Calculated properties

According to DFT (LDA), tetragonal O<sub>2</sub>PbSeZr (space group No. 99) (+1% biaxial strain in the (100) plane) has an electron effective mass of 0.63 electron masses. In the lab, LiNbO3 (R3c) shows a smallest direct gap of 4.0 eV (single crystal, 298 K, direct transition). According to GLLB-SC, monoclinic LN (LiNbO<sub>3</sub>) (space group No. 12) has a calculated smallest direct gap of 6.199 eV. According to DFT (PBEsol), rhombohedral Hf<sub>2</sub>N<sub>5</sub>Nb<sub>3</sub> (space group No. 166) has a volume of 11 Å³ per atom. Experimentally, unstrained LiAuI4 (P21/c) has a volume of 33.09 Å³/atom (diffraction). According to PBE+D3(BJ), LiAuI4 (space group P21/c) (+1.5% biaxial strain in the (001) plane) has a volume of 32 Å³ per atom. At the DFT (PBEsol) level, rhombohedral CoFeSi<sub>4</sub> (space group No. 166) (+1.2% uniaxial strain along [1-100]) shows a density of states within about 0.2 eV of the Fermi level of 0.587 states/eV per atom, an energy relative to the unstrained cell of 0.659 meV/atom and a uniaxial stress, positive in tension of 1.651 GPa. According to DFT (PBE), orthorhombic CoFeNi<sub>2</sub> (space group No. 65) has a formation energy of 0.0 eV per atom. At the DFT (r2SCAN) level, aluminum nitride (AlN) (-3% uniaxial strain along [11-20]) shows an electron effective mass of 0.31 electron masses. At the DFT (PBEsol) level, Ba2ZnTeO6 (space group Fm-3m) (+1% biaxial strain in the (001) plane) shows an electron effective mass of 0.19 electron masses. According to DFT (r2SCAN), monoclinic Ba<sub>2</sub>MnO<sub>9</sub>V<sub>2</sub> (space group No. 4) has a largest spin moment on one atom of 2.860 μB. Experiment gives Ga0.6Al0.4As (alloy, F-43m) a band gap of 1.92 eV (film, 296 K, band-edge photoluminescence peak energy, composition by AES). At the DFT (LDA) level, rhombohedral ordered Ga<sub>0.6</sub>Al<sub>0.4</sub>As (space group No. 160) shows a calculated band gap of 0.7 eV. At the DFT (PBEsol) level, orthorhombic ordered Hf<sub>0.5</sub>Ti<sub>0.5</sub>Ge (space group No. 51) (+2% biaxial strain in the (001) plane) shows a volume of 17 Å³ per atom. Experiment gives Rb2WBr6 (Fm-3m) a volume of 32.06 Å³/atom (diffraction). At the DFT (r2SCAN) level, Rb2WBr6 (space group Fm-3m) shows a volume of 32 Å³ per atom. According to DFT (LDA), K5AgTe3 (space group P-62m) has an elastic constant C11 of 25.51 GPa, an elastic constant C12 of 23.01 GPa, an elastic constant C13 of -0.24 GPa, an elastic constant C33 of 21.31 GPa and an elastic constant C44 of -5.40 GPa. At the rigid-ion Morse (force field) level, Ba2SrTi3O9 (space group Cmmm) shows a volume of 13 Å³ per atom. At the DFT (r2SCAN) level, Hf2NbTi2C5 (space group Imm2) shows a longest distance from C to its first shell of neighbours of 2.307 Å. At the PET-OMat-S (machine-learned potential) level, trigonal cadmium telluride (CdTe) (space group No. 156) (remark: doubtful: it includes the strain energy of another functional's geometry) shows an energy relative to the wurtzite structure of 261.6 meV/atom. At the LAK level, ilmenite-type manganese metastannate shows a largest spin moment on one atom of 4.519 μB. At the DFT (PBEsol) level, ZnSnAl4O8 (space group C2/m) (+0.75% biaxial strain in the (001) plane) shows a volume of 11 Å³ per atom. According to r2SCAN+D3(BJ), orthorhombic BGaN<sub>2</sub> (space group No. 25) (remark: doubtful) has a hole mass (harmonic mean over directions) of 0.713 m_e. At the DFT (r2SCAN) level, tetragonal ordered Ta<sub>0.75</sub>Nb<sub>0.25</sub>C (space group No. 139) (-2.25% uniaxial strain along [100]) shows a density of states within about 0.2 eV of the Fermi level of 0.296 states/eV per atom. According to DFT (r2SCAN), vacancy-ordered double perovskite rubidium hafnium chloride (space group No. 225) has a volume of 29 Å³ per atom. According to DFT (LDA), SnGeSe2 (space group Pmn21) (-2.25% biaxial strain in the (010) plane) has a volume of 23 Å³ per atom. At the DFT (r2SCAN) level, tetragonal BiLiSe<sub>2</sub> (space group No. 99) shows a lowest optical phonon at the zone centre (negative if imaginary) of 45.00 cm⁻¹. According to PET-OMAD-S (machine-learned potential), tetragonal CGeSn<sub>2</sub> (space group No. 115) (at 6 GPa) has a lowest optical phonon at the zone centre (negative if imaginary) of 77.60 cm⁻¹.